monoclinic O6 Sn1 Sr2 Zr1 (P2_1/c) was studied in rigid-ion Morse (force field), where its bulk modulus equals 152 GPa. Within rVV10, tellurium substituting for selenium (next to 2 Sn and 1 Ti) in monoclinic Se4 Sn1 Ti1 (P2/c) (12.5% Te substitution) is found to have a density of states within about 0.4 eV of the Fermi level of 0.440 states/eV per atom. The (100) surface of BaInAlTe4 (P4/nbm) (12.8 Å film) was studied in r2SCAN meta-GGA, where its ionization potential equals 5.69 eV. Within HSE06+D3, monoclinic Br6 Sn1 Zr1 (C2/m) is found to have a lattice constant a of 6.988 Å, a lattice constant b of 11.97 Å, a lattice constant c of 6.918 Å, a density of 4.137 g/cm³, a mean distance to the nearest neighbour of 2.664 Å and a β of the conventional cell of 106.9 °. orthorhombic Bi1 K4 Rb2 Sb1 (Amm2) was studied in r²SCANh, where its computed band gap equals 0.69 eV. Within TM, the (001) surface of NbCoSi (P4/nmm) (12.3 Å film) is found to have a surface energy of 2.86 J/m². Within HSE06 hybrid DFT, a neutral Al-on-Ga antisite (site 5 of 6) in Ga6AlBAs8 (Pm) (64-atom cell, from the pure elements) (remark: doubtful: it includes the strain energy of another functional's geometry) is found to have a formation energy of -0.32 eV. the (111) cubic Cs2 I6 Po1 surface (Fm-3m) (13.5 Å thick) was studied in r²SCAN+rVV10, where its ionization potential equals 6.02 eV. The (010) surface of Au4Al (Cmmm) (9.7 Å film) was studied in MS-B86bl (remark: doubtful: it includes the strain energy of another functional's geometry), where its surface energy equals 0.96 J/m². Rhodium substituting for germanium in LiNbO3-type zinc metagermanate (1-in-8 replacement) was studied in r²SCAN+D3(BJ)-ATM, where its substitution energy equals 3.35 eV. Within PET-MAD-S 1.6 (machine-learned potential), monoclinic Ca1 Cu1 Mg1 (P2_1/c) is found to have a formation energy of -0.10 eV per atom. A neutral N interstitial in BaSr4Ca4 (I4/mmm) (27-atom cell, from the pure elements) was studied in PET-OMat-S (machine-learned potential), where its formation energy equals -1.83 eV. the (100) orthorhombic Cd4 Hg1 S4 Te1 surface (Imm2) (4.2 Å thick) was studied in DFT (PBEsol), where its electron affinity equals 4.03 eV. Within DFT (PBEsol), monoclinic Co4 Ti1 Zr7 (C2/m) (dopants close together) is found to have a density of states within about 0.4 eV of the Fermi level of 1.196 states/eV per atom and an interaction energy of the pair (negative for attraction) of -0.053 eV. A neutral missing osmium atom in tetragonal Br2 Cl4 Cs2 Os1 (I4/mmm) (36-atom supercell) was studied in mBEEF, where its density of states within about 0.4 eV of the Fermi level equals 0.683 states/eV per atom, its spin polarisation near the Fermi level equals 6.51 %, its net spin moment of the cell equals 8.008 μB and its largest spin moment on one atom equals 2.035 μB. In substituting for Cd (site 2 of 2) in Cd2ZnSe3 (P3m1) (1 in 8) was studied in HLE17, where its computed widest gap near the Fermi level equals 1.286 eV and its computed gap between filled and empty levels equals 0.000 eV. In the lab, undoped Cd2ZnSe3 (alloy, P63mc) shows a band gap of 1.99 eV (295 K, photoluminescence).